PbTi3 (space group P63/mmc)
functional: EAM (force field)
V/N: 22.1 Å³/atom

monoclinic CsH2AsO4 (space group P2_1/m)
functional: MACE-MPA-0 (machine-learned potential)
V/N: 16.7 Å³/atom
measured: CsH2AsO4 (Fdd2): volume 15.72 Å³/atom (diffraction)

Ge8SSe5Te2 (space group Pm)
functional: rev-vdW-DF2
V/N: 24.3 Å³/atom

monoclinic Sn4Ag6Cd3Li3 (space group Cm)
functional: PET-MAD-S 1.6 (machine-learned potential)
V/N: 19.4 Å³/atom

monoclinic Al4Ag3 (space group C2/m)
functional: GGA-PBEsol
V/N: 16.2 Å³/atom

t-VLaO4
functional: GGA-PBEsol
V/N: 14.9 Å³/atom
measured: VLaO4 (P21/c): volume 13.90 Å³/atom (293 K, diffraction)

Ca3NSb (space group Pm-3m)
functional: WC
V/N: 22.3 Å³/atom
measured: volume 22.87 Å³/atom (diffraction)

orthorhombic ordered Mg0.5Zn0.5 (space group Amm2)
functional: GGA-PBE
V/N: 18.7 Å³/atom

Li2TaNbO6 (space group C2)
functional: MACE-MPA-0+D3(BJ) (machine-learned potential)
V/N: 12.0 Å³/atom

CoB (space group Pnma)
functional: GGA-PBE
V/N: 7.7 Å³/atom
measured: volume 7.86 Å³/atom (diffraction)

trigonal AlScSe3 (space group P3m1)
functional: MACE-MPA-0+D3(BJ) (machine-learned potential)
V/N: 24.1 Å³/atom

rhombohedral ordered Si0.5Ge0.25Sn0.25 (space group R3m)
functional: GGA-PBE
V/N: 24.8 Å³/atom